Calculated properties

Fe5AlSi4 [R-3m, No. 166] | r2SCAN | formation energy per atom -0.30 eV per atom
V3MoO6 [R3, No. 146], start: r²SCAN+U | spin-polarised G0W0@r2SCAN+U | energy separation from the CBM up to the lowest empty d state in one-shot GW on r2SCAN+U 0.00 eV
Ca3GaN3 [P63/m, No. 176] | HSE06 | magnetic moment per atom 0.00 Bohr magnetons per atom
ZrNiAs(112) surface [Pnma, No. 62], ISPIN = 1 | r2SCAN | WF 4.15 eV
L12 ZrAl3(221) surface [Pm-3m, No. 221] | r2SCAN+rVV10 | γ_surf 1.58 J m-2
alpha-NaOH [Cmcm] | r2SCAN | formation energy per atom -1.43 eV per atom [measured: formation enthalpy = -425 kJ/mol (rhombic, 298 K)]
monoclinic LaPO4 | r2SCAN | cell volume per atom 12.9 Å3/atom [measured: volume = 12.74 Å³/atom (diffraction)]
MgZrO3 [R-3, No. 148] | QSGW | calculated band-gap energy 8.34 eV
ZrIn3(114) surface [I4/mmm, No. 139] | r2SCAN (remark: on (114), N next to Zr, H to In and Zr) | EFS(NH3 dissociation, adjacent fragments, r²SCAN) -0.81 eV
Pt2Cu [C2/m, No. 12] | r2SCAN | cell volume per atom 14.2 Å3/atom
LaYCu3 [Cmcm, No. 63] | r2SCAN | cell volume per atom 21.1 Å3/atom
CdWN2 [P63mc, No. 186] | r2SCAN+rVV10 | cell volume per atom 11.9 Å3/atom